First-principles data

At the PBE+D4 level, wurtzite gallium(III) arsenide (11$\bar{2}$0) (8.0 Å film) shows a theoretical lowest direct band-gap energy E$_{dir}$ of 1.533 eV. As measured, bulk GaAs (cubic, F-43m) has a band gap of 1.4 eV (298 K).
At the revPBE+D3(BJ) level, a nanosheet of trigonal ordered GaTe$_{0.5}$Se$_{0.5}$ (P$\bar{3}$m1, No. 164) (3 layers) shows a theoretical lowest direct band-gap energy E$_{dir}$ of 0.964 eV. In the lab, GaTe0.5Se0.5 (alloy, monoclinic, C2/m) shows a band gap of 1.8 eV (nanostructure, photoluminescence).
According to hybrid DFT (HSE06), 2H-LiNbS2 (P63/mmc) has a theoretical lowest direct band-gap energy E$_{dir}$ of 2.242 eV.
At the DFT (LDA) level, the (001) surface of CaMoO4 (I41/a) (11.1 Å film) shows a theoretical lowest direct band-gap energy E$_{dir}$ of 3.294 eV. As measured, bulk CaMoO4 (I41/a) has a band gap of 3.87 eV (powder, optical band gap).